Calculated properties

formula & symmetry & case & method & remark & result & measured \\
\hline
ordered K$_{2}$Si$_{0.5}$Ge$_{0.5}$Sb$_{2}$ & I222 & - & HSE06 hybrid DFT & - & density ρ 3.337 g/cc; average nearest-neighbour interatomic distance 3.004 Å; unit cell dimension a 7.087 Å; b 7.368 Å; unit-cell edge length c 14.18 Å; average Sb-site bond length (2 nearest neighbors) 2.634 Å & - \\
Ta$_{2}$VGeSi$_{5}$ & C2 & - & r2SCAN meta-GGA & - & formation enthalpy -0.38 eV atom⁻¹ & - \\
CdInPS & R3m & - & DFT (PBEsol) & - & mean atomic volume 25.1 Å³ per atom & - \\
ordered CdS$_{0.25}$Se$_{0.5}$Te$_{0.25}$ & I-42m & on the lattice of Hg4SSe2Te & HISS & - & computed smallest direct gap 1.830 eV & - \\
ordered InP$_{0.5}$Sb$_{0.5}$ & C2/m & - & optB86b-vdW & - & formation enthalpy 0.00 eV atom⁻¹ & - \\
BaO$_{2}$ (barium oxide) & Cmcm & -2.4% uniaxial strain along [010] & HSE06 hybrid DFT & - & computed smallest direct gap 4.456 eV & - \\
LaIr$_{2}$SiAs & I4mm & - & DFT (PBEsol) & - & basal-plane ρλ 22.16 10⁻¹⁶ Ω m²; ρ × λ parallel to the c axis 13.49 10⁻¹⁶ Ω m²; isotropic Poisson ratio (VRH) 0.253; polycrystalline longitudinal sound velocity 4.912 km/s; polycrystalline shear wave velocity 2.823 km/s; Debye temperature from elastic constants 359.0 K & - \\
GdSnN (gadolinium tin nitride) & P4/nmm & at 2 GPa & HSE06 hybrid DFT & - & mean atomic volume 21.9 Å³ per atom & - \\
ordered Ba$_{0.5}$Ca$_{0.5}$PAs & P-1 & - & BEEF-vdW & - & near-Fermi-level density of states (DOS, window half-width ≈ 0.4 eV) 0.208 states/eV per atom; energy of mixing ΔE$_{mix}$ (reference states: BaPAs and CaPAs, both in space group P21/m) 40.90 meV atom⁻¹ & - \\
ordered Ga$_{0.25}$Al$_{0.75}$N & Pm & - & r2SCAN meta-GGA & - & mean atomic volume 10.6 Å³ per atom & - \\
Zn-Pd-Cu compound ZnPd$_{2}$Cu & Fm-3m & - & MS0 & - & formation enthalpy -0.40 eV atom⁻¹ & - \\
3R-TaS$_{2}$ & - & - & optPBE-vdW & - & near-Fermi-level density of states (DOS, window half-width ≈ 0.2 eV) 0.817 states/eV per atom; average Fermi velocity 2.460 10⁵ m/s & - \\
ordered Mg$_{0.4}$Cd$_{0.6}$S$_{0.2}$Se$_{0.8}$ & R3m & +1.5% biaxial strain in the (0001) plane & DFT (PBEsol) & - & mean atomic volume 27.0 Å³ per atom & - \\
ordered Cd$_{0.2}$Hg$_{0.8}$Se$_{0.6}$Te$_{0.4}$ & Imm2 & - & r2SCAN meta-GGA & - & formation enthalpy -0.30 eV atom⁻¹ & - \\
fluorite-type LaH$_{2}$ & - & - & MS-PBEl & - & mean atomic volume 15.1 Å³ per atom & volume 15.00 Å³/atom (diffraction) \\
ordered Mg$_{0.5}$Hg$_{0.5}$Te & P3m1 & - & B1WC & - & computed band-gap energy 1.08 eV & - \\
ordered Mg$_{0.5}$Zn$_{0.5}$O & Cmmm & -0.5% biaxial strain in the (001) plane & rigid-ion Morse (force field) & - & elastic strain energy 0.187 meV atom⁻¹; mean biaxial stress (tension positive) -0.463 GPa & - \\
GeSi2 & Imma & -1% uniaxial strain along [010] & r2SCAN meta-GGA & - & unit cell dimension a 3.899 Å; b 11.57 Å; unit-cell edge length c 5.528 Å; density ρ 3.430 g/cc; average nearest-neighbour interatomic distance 2.361 Å; shortest Ge nearest-neighbour distance 2.392 Å & - \\
Ba-Ca-Cu-Ag compound BaCaCuAg & Amm2 & on the lattice of BaCaAuAg & DFT (PBEsol) & - & electron-phonon mass enhancement parameter λ 0.307; average distance an electron travels between collisions at room temperature 7.629 nm & - \\
NbHfB$_{2}$ (niobium hafnium boride) & Amm2 & - & r2SCAN meta-GGA & - & formation enthalpy -0.82 eV atom⁻¹ & - \\
La-Y-Ni compound LaY$_{3}$Ni$_{4}$ & Cm & - & r2SCAN meta-GGA & - & mean interatomic distance between lanthanum and its 7 nearest neighbouring atoms 2.936 Å; mean interatomic distance between yttrium and its 7 nearest neighbouring atoms 2.912 Å & - \\
CGeSi$_{4}$ & P3m1 & - & DFT (PBEsol) & - & mean atomic volume 16.9 Å³ per atom & - \\
BiScO$_{2}$S & P4mm & - & HSE06 hybrid DFT & - & average electron effective mass 0.31 m_0 & - \\
ZnCd$_{5}$S$_{2}$Te$_{4}$ & P3m1 & - & r2SCAN meta-GGA & - & average electron effective mass 0.12 m_0 & - \\
BeMg$_{3}$Te$_{2}$S$_{2}$ & Cm & - & r2SCANh & - & computed band-gap energy 2.66 eV & - \\
ordered MoS$_{0.5}$Se$_{1.25}$Te$_{0.25}$ & P3m1 & on the lattice of Ti4S2Se5Te & DFT-LDA & - & near-Fermi-level density of states (DOS, window half-width ≈ 0.4 eV) 0.705 states/eV per atom & - \\
Sc-Rh-Zn compound Sc$_{2}$RhZn & P4/mmm & - & vdW-DF3-opt1 & - & mean atomic volume 17.0 Å³ per atom & - \\
F & Fmmm & at 2 GPa & rVV10 & without LO-TO splitting & highest-frequency Γ mode without LO–TO splitting 912 cm⁻¹ & - \\
SrAg2GaSi & I4mm & - & r2SCAN-L & - & near-Fermi-level density of states (DOS, window half-width ≈ 0.2 eV) 0.378 states/eV per atom & - \\
Ga4SnO8 & C2/m & - & DFT (PBEsol) & - & formation enthalpy -1.88 eV atom⁻¹ & - \\
ordered Cd$_{0.2}$Zn$_{0.8}$Se$_{0.4}$Te$_{0.6}$ & R3m & +2% uniaxial strain along [1-100] & r2SCAN+D4 & - & mean atomic volume 27.3 Å³ per atom & - \\
MgCdO2 & I-42d & - & HSE06 hybrid DFT & doubtful: it includes the strain energy of another functional's geometry & ΔE relative to R-3m 13.00 meV atom⁻¹ & - \\